Q: What does PET-OMat-S (machine-learned potential) give for Ru4Ge3C in No. 146?
A: The formation energy is 0.0 eV per atom.

Task: estimate the SevenNet-0 (machine-learned potential) result for ZnPdO2 in Pmna.
Answer: volume 13 Å³ per atom

Q: What does DFT (LDA) give for SnTi3O8 in No. 12 (+2.4% biaxial strain parallel to (001))?
A: The longest distance from Sn to its first shell of neighbours is 2.067 Å and the strain normal to the (001) plane is -3.092 %.

Task: estimate the DFT-PBEsol result for Hg3SSe2 in No. 119.
Answer: formation energy -0.2 eV per atom

Task: estimate the DFT-PBE result for Mg2GeSiO6 in No. 146 (+0.5% biaxial strain parallel to (0001)).
Answer: electron effective mass 0.40 electron masses

Q: What does DFT-PBEsol give for Nb2SiC in No. 123 (+1% biaxial strain parallel to (001))?
A: The volume is 14 Å³ per atom.

Task: estimate the DFT (LDA) result for D023 TlPd3 (+0.5% biaxial strain parallel to (110)).
Answer: computed band gap 0.0 eV

Task: estimate the DFT-HSE06 result for Cu2InGaO4 in P2/m.
Answer: computed band gap 2.0 eV

Q: What does DFT-r2SCAN give for PbSi4CGe4 in No. 160?
A: The density of states within about 0.2 eV of the Fermi level is 0.218 states/eV per atom.

Task: estimate the Stillinger-Weber (force field) result for 4H-ZnS in No. 186 (+0.8% biaxial strain parallel to (0001)).
Answer: volume 20 Å³ per atom
Experiment gives unstrained ZnS (4-layer polytype, P63mc) a volume of 19.81 Å³/atom (diffraction).

Q: What does DFT-HSE06 give for an ultrathin sheet of SnZrSe4 (biaxial strain ε_∥ = +1.5%)?
A: The ionization energy is 6.6 eV.

Task: estimate the GW (G0W0@PBE) result for BC2N in No. 17 (uniaxial strain ε = -1% along [001]).
Answer: computed band gap 3.4 eV
Experimentally, unstrained BC2N (phase not stated) has a band gap of 2.1 eV (indirect, high-resolution EELS).

Q: What does GFN1-xTB (tight binding) give for SnSi3 in No. 160 (uniaxial strain ε = +1.5% along [11-20]) (remark: without LO-TO splitting)?
A: The highest zone-center phonon is 457 cm⁻¹.

Q: What does PET-OMat-S (machine-learned potential) give for Sc2GeSiO7 in No. 8 (+1.6% biaxial strain parallel to (001))?
A: The volume is 13 Å³ per atom.

Q: What does DFT-PBE give for rock-salt HgTe in Fm-3m?
A: The density of states within about 0.2 eV of the Fermi level is 0.609 states/eV per atom and the mean Fermi velocity is 7.544 10⁵ m/s.

Q: What does PET-OMat-S (machine-learned potential) give for MnCdSeTe in No. 8?
A: The volume is 31 Å³ per atom.

Task: estimate the DFT-PBEsol result for GeSi7 in No. 38.
Answer: computed smallest direct gap 0.518 eV

Task: estimate the DFT (LDA) result for cubic perovskite ZrBaO3 (initial space group Amm2).
Answer: computed smallest direct gap 3.348 eV
Experimentally, it has a smallest direct gap of 4.89 eV (cubic perovskite, UV-visible transmittance).

Task: estimate the DFT-PBEsol result for an ultrathin sheet of BiInSb4Se6Te3 (biaxial strain ε_∥ = +1.2%) (remark: doubtful).
Answer: ionization energy 5.5 eV

Q: What does PBE0@PBE give for ZnSiN2 in No. 160 (+2.4% biaxial (0001) strain at constant perpendicular cell length)?
A: The computed smallest direct gap is 2.606 eV.

Task: estimate the DFT-PBEsol result for chalcopyrite ZnSiAs2 (lattice fixed to that of ZnGeAs2).
Answer: elastic Debye temperature 357.9 K
Measurements on unstrained ZnSiAs2 (I-42d) find a Debye temperature of 347 K (calorimetric, specific heat).

Q: What does rev-vdW-DF2 give for PtGeSb2Te5 in No. 156 (+1.5% biaxial (0001) strain at constant perpendicular cell length)?
A: The mean distance to the nearest neighbour is 2.927 Å, the shortest distance from Pt to its first shell of neighbours is 2.790 Å and the longest distance from Pt to its first shell of neighbours is 2.797 Å.

Q: What does DFT-PBEsol give for hexagonal-diamond Ge in P63/mmc (started as lonsdaleite)?
A: The shear modulus (Hill average) is 46.15 GPa, the Young's modulus (Hill average) is 112.4 GPa, the elastic constant C11 is 137.9 GPa, the elastic constant C12 is 37.72 GPa, the elastic constant C13 is 25.47 GPa and the elastic constant C44 is 37.07 GPa.
Experimentally, Ge (Fd-3m) has a shear modulus of 55 GPa (polycrystal, 298 K). Experimentally, Ge (diamond, Fd-3m) has a Young's modulus of 136 GPa (isotropic polycrystal average).

Q: What does DFT-PBE give for LiMoN2 in R3m (+2% biaxial strain in the (10-10) plane)?
A: The lattice constant a is 2.899 Å, the lattice constant c is 16.33 Å, the density is 5.415 g/cm³, the mean distance to the nearest neighbour is 2.094 Å, the shortest distance from N to its first shell of neighbours is 2.072 Å and the longest distance from N to its first shell of neighbours is 2.451 Å.
Measurements on unstrained LiMoN2 (R3m) find a = 2.867, c = 15.801 Å (powder, neutron diffraction).